First-principles data

* alpha-MnS (Fm-3m): HSEsol computed minimum direct band gap 3.34 eV
* BaCuB₂O₅ (No. 5): r2SCAN+rVV10 cohesive energy per atom 6.13 eV atom⁻¹
* arsenic(III) iodide (No. 148): vdW-DF-cx (remark: it relaxed far from the starting structure) ΔHf -0.19 eV atom⁻¹ [measured: formation enthalpy -58.2 kJ/mol (D0_5, trigonal, 298 K)]
* Mg₄Nb₂O₉ (No. 165): r2SCAN0 low-frequency dielectric constant 12.5 [measured: static permittivity 12.4 (powder, microwave dielectric measurement)]
* pyrite-type manganese ditelluride (No. 205): r2SCAN+D3 (remark: D3 may have made this false) ΔHf -0.44 eV atom⁻¹ [measured: formation enthalpy -124.7 kJ/mol (powder, 298 K, EMF with liquid electrolyte)]
* Zr₂Co (No. 140): r2SCAN0 ΔHf -0.16 eV atom⁻¹ [measured: formation enthalpy -79.19 kJ/mol, or -0.2736 eV/atom (298 K, direct synthesis calorimetry)]
* L12 Pd₃Sn (No. 221): r²SCAN unit-cell edge length a 4.002 Å [measured: a = 3.974 Å (polycrystal, powder XRD)]
* reedmergnerite (NaSi₃BO₈): vdW-DF2 unit-cell edge length a 6.914 Å, unit-cell edge length b 7.298 Å, unit cell dimension c 7.544 Å, α 115.65 deg, lattice angle β 100.67 deg, angle between the a and b axes 106.83 deg [measured: a = 7.839, b = 12.373, c = 6.807 Å (triclinic feldspar, B ordered in T1o, single crystal, 300 K, C-1 setting, single-crystal X-ray diffraction, on the paper's own axes)]
* 1T-zirconium(IV) sulfide, geometry optimized at the r²SCAN-D4 level: r²SCAN ε∞ 7.89 [measured: electronic permittivity 9.23 (CdI2 type, in the basal plane, 298 K, infrared reflectance)]
* γ-silver tungsten oxide, at the r²SCAN equilibrium geometry: B3LYP computed electronic band gap 3.67 eV [measured: band gap 3.21 eV (powder, diffuse reflectance)]
* A15 Zr₃Au (No. 223): r²SCAN unit-cell edge length a 5.506 Å [measured: a = 5.482 Å (A15)]
* PbVO₂(SeO₃)F (No. 61), at the r²SCAN equilibrium geometry: DD-r2SCANH with spin-orbit coupling computed electronic band gap 4.88 eV [measured: PbVO2(SeO3)F (orthorhombic): band gap 2.69 eV]
* lithium nickel phosphate (No. 62): PBE+U (remark: the highest polar mode's) Γ-point TO mode frequency 1092 1/cm
* Tl₂Hg₃Se₄ (No. 15): r²SCAN average volume per atom 29.2 Å³/atom [measured: volume 27.26 Å³/atom (293 K, diffraction)]
* dicalcium cuprate (No. 71): LDA c33 315 GPa, c44 109 GPa, c66 47.4 GPa
* cubic perovskite KMnF3 (Pm-3m): r2SCAN0 unit-cell edge length a 4.165 Å [measured: a = 4.19 Å (perovskite, cubic or pseudocubic perovskite cell)]